| compound | space group | case | theory | result | experiment |
|---|---|---|---|---|---|
| TbB4 | P4/mbm | - | HSE06+D3 | modulus of elasticity in shear (isotropic) 167 GPa; orientation-averaged Young's modulus 391 GPa; isotropic Poisson's ratio 0.170; c11 499 GPa; c12 79.4 GPa; c13 33.1 GPa | - |
| WOCl4 | I4 | - | LDA | length of lattice vector a 8.160 angstrom; lattice parameter c 3.815 angstrom | a = 8.463, c = 3.989 Å (tetragonal, X-ray powder diffraction) |
| M'-YTaO4 | - | at the r²SCAN equilibrium geometry | HISS | theoretical smallest direct band-gap energy Eg,dir 6.96 eV | YTaO4 (C2/c): optical gap = 5.0 eV (single crystal, absorption edge from Tauc plots of polarized transmittance) |
| CsYCdSe3 | Cmcm | - | revPBE+D3 | E_form -1.36 eV per atom | - |